Simulation summary

Calculations on IrRu4 (space group P-3m1) (uniaxial strain ε = -1% along [0001]) with DFT-LDA yield a calculated electronic band gap of 0.00 eV. With r2SCAN meta-GGA, we obtain for AlBN2 (space group R3m) (+1% (0001) biaxial strain) a volume per atom of 8.3 A^3/atom. Calculations on CdZnO2 (space group P3m1) with DFT (PBE) yield a formation energy of -1.24 eV/atom. With r2SCAN meta-GGA, we obtain for O9Pb3Ti2Zr (space group Pmm2) (+1% (100) biaxial strain) a maximum distance from Pb to its first-shell neighbors of 2.915 Å and a lattice strain Δd/d0 of the (100) planes of -0.755 %. With RPBE, we obtain for calcium plumbate (Ca2PbO4) (space group Pbam) an electron band mass of 0.39 m0. With PBE+D3(BJ), we obtain for S8SnTi2Zr (space group C2/m) a formation energy of -1.18 eV/atom. Calculations on AsGaPSb (space group R3m) with DFT-LDA (remark: doubtful: it relaxed to a cell whose proportions differ from the given one's by over 8%) yield a calculated electronic band gap of 0.00 eV. Experiment gives unstrained MnP (MnP type, Pnma) a saturation moment per atom of 0.645 μB (in a saturating field, ferromagnetic state; metamagnetic below 50 K). Calculations on manganese phosphide (MnP) (space group Pnma) (in the MnAs lattice) with revPBE (remark: doubtful) yield a net spin moment of 1.73 μB/atom. With DFT (PBE), we obtain for PtNi3Al4 (space group P4/mmm) (+1% biaxial strain in the (100) plane) a volume per atom of 12.9 A^3/atom. Calculations on bismuth telluride (Bi2Te3) (space group R-3m) (+2% (0001) biaxial strain) with PBE+D3(BJ) yield a strain energy per atom of 5.045 meV/atom and an average in-plane stress (tensile positive) of 1.183 GPa. As measured, MgO3Zn2 (alloy, P63mc) has a band gap of 3.99 eV (film, optical transmission). With DFT-LDA, we obtain for MgO3Zn2 (space group P3m1) (P = 16 GPa) a calculated electronic band gap of 1.43 eV. With MACE-MPA-0 (machine-learned potential), we obtain for B2 MnPt (remark: not the ground state) a second-order elastic constant C11 of 174.5 GPa, a second-order elastic constant C12 of 208.3 GPa and a second-order elastic constant C44 of 114.3 GPa. Calculations on Hf2Se8TiZr (space group P-42m) with HSE03 yield a calculated electronic band gap of 0.81 eV. With DFT-LDA, we obtain for nickel phosphorus trisulfide (NiPS3) (space group C2/m) (shear strain of +4.5% between the [100] and [010] directions) a net spin moment of 0.00 μB/atom. With r2SCAN meta-GGA, we obtain for FeSi-type ruthenium monosilicide a volume per atom of 13.0 A^3/atom. With DFT (PBE), we obtain for GaAlAsSb (space group P3m1) a calculated lowest direct band-gap energy E_dir of 0.185 eV. Calculations on ordered ZrS0.5Se1.5 (space group P3m1) with GFN1-xTB (tight binding) (remark: doubtful: it relaxed to a cell whose proportions differ from the given one's by over 8%) yield a second-order elastic constant C33 of 55.53 GPa and a second-order elastic constant C44 of 7.77 GPa. With DFT (PBEsol), we obtain for CoIn2Li4Zn (space group R3m) a unit cell dimension a of 4.401 Å, a c lattice constant of 21.75 Å, a ρ_calc of 5.214 g/cm3, a mean nearest-neighbor separation of 2.639 Å, a shortest In–X distance (X in the first shell) of 2.595 Å and a maximum distance from In to its first-shell neighbors of 3.204 Å. Calculations on AlAs2Ga2P (space group I-4m2) with PBE+D4 (remark: without LO-TO splitting) yield a highest optical phonon frequency at Γ of 395 cm^-1. Calculations on AlFeO5Ti (space group Cmc2_1) with r2SCAN meta-GGA yield a calculated gap between occupied and unoccupied bands at the sampled k-points (may overestimate the band gap, reported as 0 below 0.1 eV) of 1.30 eV. Calculations on LaAu2Si2 (space group I4/mmm) (-1.5% biaxial strain in the (001) plane, other dimensions held) with r2SCAN meta-GGA yield a density of states within about 0.2 eV of the Fermi energy of 0.250 states/eV per atom, a strain energy per atom of 7.158 meV/atom and an average in-plane stress (tensile positive) of -4.052 GPa. Calculations on Al2GaP3 (space group P3m1) with DFT-LDA yield a unit cell dimension a of 3.833 Å, a c lattice constant of 9.388 Å, a ρ_calc of 3.011 g/cm3, a mean nearest-neighbor separation of 2.345 Å, a shortest Al–X distance (X in the first shell) of 2.347 Å and a maximum distance from Al to its first-shell neighbors of 2.355 Å. With PET-MAD-S 1.6 (machine-learned potential), we obtain for ordered GaP0.5As0.5 (space group P3m1) a volume per atom of 21.5 A^3/atom. With DFT (PBEsol), we obtain for ThHg2 (space group P63/mmc) (-3.6% biaxial strain in the (10-10) plane) a density of states within about 0.2 eV of the Fermi energy of 0.698 states/eV per atom, a strain energy per atom of 22.27 meV/atom and an average in-plane stress (tensile positive) of -3.902 GPa. With SCAN, we obtain for Al3Ga2In3N8 (space group Pm) a calculated lowest direct band-gap energy E_dir of 1.500 eV. Calculations on CN3Zr4 (space group Pm-3m) (+1.2% (001) biaxial strain) with DFT (PBEsol) yield a density of states within about 0.2 eV of the Fermi energy of 0.295 states/eV per atom, a strain energy per atom of 6.652 meV/atom and an average in-plane stress (tensile positive) of 7.164 GPa. Calculations on BaCaZr2O6 (space group P4/mmm) with DFT (PBEsol) yield a calculated electronic band gap of 3.18 eV. Calculations on rutile SnO2 (space group P42/mnm) (+1.5% biaxial strain in the (001) plane, other dimensions held) with PET-MAD-S 1.6 (machine-learned potential) yield a strain energy per atom of 6.728 meV/atom and an average in-plane stress (tensile positive) of 5.697 GPa. Calculations on MgZnO2 (space group R-3m) (+1% biaxial strain in the (0001) plane) with DFT (PBE) yield a directionally averaged hole effective mass (harmonic mean) of 1.201 m0, a strain energy per atom of 1.896 meV/atom and an average in-plane stress (tensile positive) of 3.260 GPa. Calculations on HfNb2Si6 (space group C222) with DFT (PBEsol) yield a formation energy of -0.65 eV/atom. With DFT (PBE), we obtain for ordered Sc0.5Al0.5N (space group P4/mmm) an arithmetic mean of the Voigt and Reuss shear moduli of 166.2 GPa, a VRH-averaged elastic modulus E of 395.8 GPa, a second-order elastic constant C11 of 462.1 GPa, a second-order elastic constant C12 of 50.83 GPa and a second-order elastic constant C13 of 130.7 GPa. Calculations on BaHg2As2 (space group I4/mmm) (-1.2% uniaxial strain along [110]) with DFT (PBEsol) yield a density of states within about 0.2 eV of the Fermi energy of 0.373 states/eV per atom, a strain energy per atom of 0.374 meV/atom and a uniaxial stress σ (positive in tension) of -0.433 GPa.